DFT results

| formula | space group | case | theory | remark | result | observed |
|---|---|---|---|---|---|---|
| LiLaPtSn | F-43m | - | AM05 | - | V/N 20.3 Å³/atom | - |
| Ag2TeBr6 | R-3 | cell parameters taken from Ag2TeCl6 | LDA | without LO-TO splitting | highest Γ-point phonon frequency 207 cm^-1 | - |
| Hf2BSe | R3m | - | PBEsol | - | V/N 16.5 Å³/atom | - |
| V8Pt | I4/mmm | - | AM05 | doubtful: it includes the strain energy of another functional's geometry | formation energy from the elements -0.20 eV/atom | - |
| SrHfO3 | R-3 | (0001) biaxial strain, ε∥ = +2%, ε⊥ = 0 | PBEsol | - | lowest zone-centre optic mode frequency (negative when imaginary) 107.5 cm^-1; average high-frequency dielectric constant 3.928; long-wavelength index of refraction (isotropic average) 1.982; birefringence (ne − no) -0.113 | - |
| ZrAu2In | Pmmm | - | LDA | - | V/N 18.8 Å³/atom | ZrAu2In (Fm-3m): volume = 19.05 Å³/atom (diffraction) |
| Zr5TiZn2In4 | I4/mmm | - | PBEsol | - | compression modulus 107 GPa | - |
| Mo2Co | I4/mcm | - | r²SCAN | - | calculated VBM–CBM gap 0.00 eV | - |
| VH | Cccm | - | vdW-DF3-opt2 | - | formation energy from the elements -0.22 eV/atom | - |
| TaRh2B4 | Immm | -0.75% [001] uniaxial strain | HSE06 | - | V/N 9.3 Å³/atom | - |
| Al4Ga2Sb5As | R3 | - | PBEsol | doubtful | average high-frequency dielectric constant 12.82; long-wavelength index of refraction (isotropic average) 3.580 | - |
| Cr2IrAu5 | I4/mmm | - | r²SCAN | - | lattice parameter a 5.688 Å; lattice constant c 8.071 Å; ρ 16.29 g cm⁻³; mean nearest-neighbour distance 2.844 Å | - |